DFT results

| compound | symmetry | case | method | result | experiment |
|---|---|---|---|---|---|
| SnCdPtCa | Amm2, no. 38 | +1.5% biaxial strain in the (010) plane | DFT-PBEsol | unit cell dimension a 7.884 angstrom; lattice parameter b 4.313 angstrom; unit-cell edge length c 10.48 angstrom; calculated density 8.691 g/cm^3; mean nearest-neighbour distance 2.814 angstrom; shortest Sn–X distance (X in the first shell) 2.719 angstrom | - |
| aurivilliusite (Hg₂OI) | - | -0.8% uniaxial strain along [100] | PBE+D3(BJ) | unit cell dimension a 17.77 angstrom; lattice parameter b 7.075 angstrom; unit-cell edge length c 6.677 angstrom; calculated density 8.761 g/cm^3; mean nearest-neighbour distance 2.381 angstrom; shortest O–X distance (X in the first shell) 2.142 angstrom | Hg2OI (C2/c): a = 17.603, b = 6.981, c = 6.701 Å (crystal structure determination, on the paper's own axes) |
| AlCo | R3̄m, no. 166 | - | DFT-PBEsol | unit cell dimension a 2.682 angstrom; unit-cell edge length c 11.51 angstrom; calculated density 5.970 g/cm^3; mean nearest-neighbour distance 2.465 angstrom | AlCo (cubic, Pm-3m): density = 6.04 g/cm³ (theoretical density) |
| Ga₂NP | P3m1, no. 156 | - | DFT-PBEsol | unit cell dimension a 3.503 angstrom; unit-cell edge length c 5.841 angstrom; calculated density 4.935 g/cm^3; mean nearest-neighbour distance 2.064 angstrom; shortest N–X distance (X in the first shell) 1.954 angstrom; maximum distance from N to its first-shell neighbors 2.093 angstrom | - |
| HgSiSb2 | R3m | at 4.5 GPa | DFT-PBE | unit cell dimension a 4.370 angstrom; unit-cell edge length c 21.42 angstrom; calculated density 6.640 g/cm^3; mean nearest-neighbour distance 2.605 angstrom; shortest Sb–X distance (X in the first shell) 2.521 angstrom; maximum distance from Sb to its first-shell neighbors 2.763 angstrom | - |
| WNbSSe₃ | P3m1, no. 156 | - | PBE+D3(BJ) | unit cell dimension a 3.312 angstrom; unit-cell edge length c 12.52 angstrom; calculated density 7.620 g/cm^3; mean nearest-neighbour distance 2.522 angstrom; shortest Se–X distance (X in the first shell) 2.551 angstrom; maximum distance from Se to its first-shell neighbors 2.575 angstrom | - |
| CaMn2Ta2O9 | Cmc21 | - | PBE+U | unit cell dimension a 24.02 angstrom; lattice parameter b 5.490 angstrom; unit-cell edge length c 5.472 angstrom | - |
| O3-NaCrO2 | R-3m | at 5 GPa | DFT-PBE | unit cell dimension a 2.992 angstrom; unit-cell edge length c 15.71 angstrom; calculated density 4.375 g/cm^3; mean nearest-neighbour distance 2.097 angstrom; mean Cr-site bond distance (CN = 6) 2.016 angstrom | NaCrO2 (O3, R-3m) at ambient pressure: a = 2.96, c = 15.94 Å |
| AlGaIn₂N₄ | Cm, no. 8 | - | DFT-PBE | unit cell dimension a 12.36 angstrom; lattice parameter b 3.361 angstrom; unit-cell edge length c 5.865 angstrom; calculated density 5.886 g/cm^3; mean nearest-neighbour distance 1.989 angstrom; angle between the a and c axes of the conventional cell 117.7 degrees | - |
| orthorhombic MgGeN₂ | Pna2₁, no. 33 | -0.75% uniaxial strain along [001] | DFT-PBEsol | unit cell dimension a 5.505 angstrom; lattice parameter b 6.636 angstrom; unit-cell edge length c 5.135 angstrom; calculated density 4.425 g/cm^3; mean nearest-neighbour distance 1.911 angstrom; shortest Ge–X distance (X in the first shell) 1.851 angstrom | MgGeN2 (Pna21): a = 5.502, b = 6.625, c = 5.184 Å (293 K, powder XRD, on the paper's own axes); unstrained MgGeN2 (Pna21): density = 4.41 g/cm³ (X-ray density, X-ray powder diffraction) |
| Sn₂Ru₂Ho | I4/mmm, no. 139 | - | DFT-PBEsol | unit cell dimension a 4.470 angstrom; unit-cell edge length c 10.56 angstrom; calculated density 9.510 g/cm^3; mean nearest-neighbour distance 2.738 angstrom | - |
| Ti₈Si₇Ge | P2/m, no. 10 | -1.2% uniaxial strain along [100] | DFT-PBE | unit cell dimension a 4.190 angstrom; lattice parameter b 7.352 angstrom; unit-cell edge length c 7.657 angstrom; calculated density 4.591 g/cm^3; mean nearest-neighbour distance 2.640 angstrom; shortest Si–X distance (X in the first shell) 2.624 angstrom | - |
| YNi4Zn8 | I4/mmm | - | DFT-PBE | unit cell dimension a 8.559 angstrom; unit-cell edge length c 5.048 angstrom | - |
| Pt₂VZrSi₂ | Pmn2₁, no. 31 | no spin | DFT-PBE | unit cell dimension a 3.844 angstrom; lattice parameter b 6.464 angstrom; unit-cell edge length c 7.444 angstrom; calculated density 10.57 g/cm^3; mean nearest-neighbour distance 2.501 angstrom | - |
| TeBr₂ | P4₂/mnm, no. 136 | at 1 GPa | r2SCAN+D3(BJ) | unit cell dimension a 7.817 angstrom; unit-cell edge length c 3.790 angstrom; calculated density 4.122 g/cm^3; mean nearest-neighbour distance 2.772 angstrom; shortest Te–X distance (X in the first shell) 2.772 angstrom; maximum distance from Te to its first-shell neighbors 2.772 angstrom | TeBr2 (phase not stated) at ambient pressure: density = 5.24 g/cm³ |
| SnZnCu₂O₄ | P3̄m1, no. 164 | -2.4% biaxial strain in the (0001) plane | DFT-PBEsol | unit cell dimension a 3.169 angstrom; unit-cell edge length c 11.63 angstrom; calculated density 6.155 g/cm^3; mean nearest-neighbour distance 1.885 angstrom; shortest O–X distance (X in the first shell) 1.766 angstrom; maximum distance from O to its first-shell neighbors 1.882 angstrom | - |